Computed values

Compound & Space group & Theory & Shear modulus [GPa] & Young's modulus [GPa] & expt. \\
\hline
FeVZr & No. 38 & r2SCAN meta-GGA & 53 & 140 & - \\
beta-MoB & Cmcm & r2SCAN meta-GGA & 207 & 513 & MoB (α, I41/amd): Young's modulus 345 GPa (298 K) \\
Ge3TeSe2 & P-3m1 & r2SCAN+rVV10 & 20 & 50 & - \\
spinel ZnGa2O4 & Fd-3m & r2SCAN meta-GGA & 87 & 228 & Young's modulus 227 GPa (polycrystal) \\